DFT results

According to HSEsol, anatase titania ([110] axis strained uniaxially by +1%) has a computed smallest direct gap of 3.836 eV. As measured, unstrained TiO2 (anatase, I41/amd) has a smallest direct gap of 3.98 eV (experiment quoted from earlier work).

According to B3LYP, Ag2HOI in Pnma has a computed smallest direct gap of 3.119 eV.

At the HSE06@PBE level, ordered LiTa0.5Nb0.5O3 in R3 shows a computed smallest direct gap of 5.476 eV.

According to HSE06@PBE, PbSiCl6 in P312 has a computed smallest direct gap of 4.729 eV.

According to GW (G₀W₀@PBE), Na2HCl in R-3m has a computed smallest direct gap of 6.636 eV.

At the GLLB-SC level, a 2D sheet of ordered Bi2S1.5Te1.5 (biaxially strained in plane by +2.4%) shows a computed smallest direct gap of 1.339 eV.

At the HSE level, PbCdTe2 in P3m1 shows a computed smallest direct gap of 1.940 eV.

According to PBE0@PBE, LiCaHSnO4 in P21 has a computed smallest direct gap of 5.116 eV.

According to GLLB-SC, ordered Mg0.75Zn0.25S0.75Se0.25 in Pmm2 ((001) biaxial strain, ε = -1%) has a computed smallest direct gap of 4.789 eV.

According to PBE0, TiGeO4 in F-43m has a computed smallest direct gap of 6.678 eV.

At the HSE level, chalcostibite copper antimony disulphide shows a computed smallest direct gap of 1.708 eV. Measurements on it find a smallest direct gap of 1.41 eV (orthorhombic chalcostibite, powder, UV-VIS-NIR diffuse reflectance).

According to GGA-PBEsol, CdZnSe2 in P3m1 has a computed smallest direct gap of 0.643 eV. In the lab, CdZnSe2 (alloy, F-43m) shows a band gap of 2.1 eV (experimental value quoted from Adachi's 2009 compilation).

According to r²SCAN, Al4NPAs2 in P-42m has a computed smallest direct gap of 0.300 eV.

At the HSEsol level, Li2BiNbO6 in R-3 shows a computed smallest direct gap of 2.799 eV.

According to HSE06@PBE, a 2D sheet of MgZnPI has a computed smallest direct gap of 1.980 eV.

At the rVV10 level, ScLuAl2Se6 in P21/c shows a computed smallest direct gap of 0.651 eV.

According to GGA-PBE, LiSrGaP2 in I-4m2 ([110] axis strained uniaxially by +1%) has a computed smallest direct gap of 0.873 eV.

At the GGA-PBEsol level, K2Li2AsBr in R3m (under 1 GPa pressure) shows a computed smallest direct gap of 0.325 eV.

At the HSE06@PBE level, ordered Cd0.25Zn0.75S in P3m1 ([1-100] axis strained uniaxially by +2.4%) shows a computed smallest direct gap of 2.619 eV. Measurements on Cd0.25Zn0.75S (alloy, P63mc) find a band gap of 3.2 eV (film, optical absorption).

According to B3LYP, GeSi2N4 in Pm has a computed smallest direct gap of 5.619 eV.

At the HSE level, CsRbAgAsCl6 in F-43m shows a computed smallest direct gap of 3.245 eV.

According to r2SCAN+D3(BJ), ordered MoS0.5Se1.5 in P-3m1 has a computed smallest direct gap of 1.474 eV.

According to GW (G₀W₀@PBE), rock-salt ZnO in Fm-3m has a computed smallest direct gap of 3.385 eV. In experiments on ZnO (P63mc), the band gap is 3.4 eV (0 K).

According to GGA-PBE, Sc2O3 in R-3c (at 15 GPa) has a computed smallest direct gap of 4.551 eV. When Sc2O3 (Ia-3) at ambient pressure is measured, the band gap is 5.7 eV.

According to GW (G₀W₀@PBE), ZrSSe in P3m1 has a computed smallest direct gap of 1.996 eV.

At the GGA-PBE level, In2Al3As5 in R3m (+3% biaxial strain in the (0001) plane, other dimensions held) shows a computed smallest direct gap of 0.530 eV.

According to HSE06@PBE, ordered Sn0.5Ge0.5S0.5Te0.5 in R3m (sheared by +2.25% between the [1-100] and [0001] axes) has a computed smallest direct gap of 0.493 eV.

According to HSE06@PBE, ordered Hf0.5Zr0.5S2 in P-3m1 ([1-100] axis strained uniaxially by -0.8%) has a computed smallest direct gap of 2.571 eV.

At the rev-vdW-DF2 level, lead dibromide (PbBr2) in P-3m1 shows a computed smallest direct gap of 2.389 eV. Measurements on PbBr2 (Pnma) find a band gap of 4.1 eV (8 K, two-photon excitation spectroscopy).

At the GW (G₀W₀@PBE) level, ordered In0.5Al0.5P in P-4m2 (+1% strain along [001], no Poisson relaxation) shows a computed smallest direct gap of 2.424 eV. When In0.5Al0.5P (alloy, F-43m) is measured, the smallest direct gap is 2.61 eV (film, 6e+17 carriers per cm³, p-type cladding layer in laser structure, photoreflectance).

At the GGA-PBE level, TiSi3O8 in C2/m shows a computed smallest direct gap of 1.728 eV.

At the GW (G₀W₀@PBE) level, ordered Sn0.5Si0.5O2 in Cmmm ((010) biaxial strain, ε = +1.2%) shows a computed smallest direct gap of 3.800 eV.